Simulation summary

Formula & Space group & experimental value & Functional & Volume [A^3/atom] \\
\hline
PF$_3$ & Pnma, #62 & - & PBE0 & 25.2 \\
KHgC$_4$ & P6/mmm, #191 & - & DFT-r2SCAN & 18.1 \\
ReTeSe & F$\bar{4}$3m, #216 & - & r²SCAN+rVV10 & 22.3 \\
Hg$_3$TaW$_2$S$_6$ & P$\bar{6}$2m, #189 & - & r²SCAN+rVV10 & 20.1 \\
BaSr3In5Ga3Ge15 & R3 & - & DFT-r2SCAN & 25.3 \\
Zr3Nb3C & Fd-3m & - & DFT-r2SCAN & 18.2 \\
InGe$_2$P & Pmn2$_1$, #31 & - & r²SCAN+rVV10 & 24.0 \\
rock salt InN & - & InN (P63mc): volume = 15.39 Å³/atom (diffraction) & DFT-r2SCAN & 12.6 \\
Na6Cd9TiSn2O18 & C2 & - & DFT-r2SCAN & 12.5 \\
CaTaN2 & R-3m & - & DFT-r2SCAN & 12.0 \\
CuAu-ordered CuGaS$_2$ & - & CuGaS2 (I-42d): volume = 18.72 Å³/atom (diffraction) & DFT-r2SCAN & 18.6 \\
Fe2NiSi & F-43m & - & DFT-r2SCAN & 11.1 \\
CsTaAs$_2$ & I$\bar{4}$2d, #122 & - & DFT-r2SCAN & 38.1 \\
Mn$_2$FeNiB$_2$ & Fmm2, #42 & - & DFT-r2SCAN & 8.9 \\
Nb6V3O11 & Cm & - & r²SCAN+U & 11.6 \\
GeAs$_2$Te$_4$ & R$\bar{3}$m, #166 & - & r²SCAN+rVV10 & 27.6 \\
LiPaTcBi & F-43m & - & DFT-HSE06 & 19.0 \\
GaAl$_2$Si$_4$As$_3$ & R3m, #160 & - & r²SCANh & 21.6 \\
Li$_2$PdH$_4$ & I4/mmm, #139 & - & DFT-r2SCAN & 9.4 \\
Ba$_4$ZrSb$_4$ & P$\bar{1}$, #2 & - & DFT-r2SCAN & 43.5 \\
In$_2$AlAs$_3$ & I$\bar{4}$m2, #119 & - & HSEsol & 25.8 \\
BiZnAlS$_4$ & P4/nnc, #126 & - & r²SCAN+rVV10 & 21.3 \\
Mg$_6$Se$_5$S & C2/m, #12 & - & DFT-r2SCAN & 19.9 \\
SrSn$_2$S$_3$ & Imm2, #44 & - & r²SCAN+rVV10 & 25.8 \\
AgMg$_2$AlTe$_4$ & I$\bar{4}$, #82 & - & r²SCAN+rVV10 & 31.8 \\
Al11O15N & P1 & - & r²SCAN+rVV10 & 9.1 \\
PaUTi & P6$_3$/mmc, #194 & - & DFT-r2SCAN & 20.1 \\
LaTe2S & I41/amd & - & r²SCAN+rVV10 & 28.7 \\
CaScHf2Ni2CuSn2Sb2 & R3m & - & DFT-r2SCAN & 21.3 \\
Mg$_2$PtGa & F$\bar{4}$3m, #216 & - & DFT-r2SCAN & 16.0 \\
LiAg$_4$ & I4/mmm, #139 & - & DFT-r2SCAN & 16.7 \\
Sc2TeSe & R3m & - & DFT-r2SCAN & 22.7 \\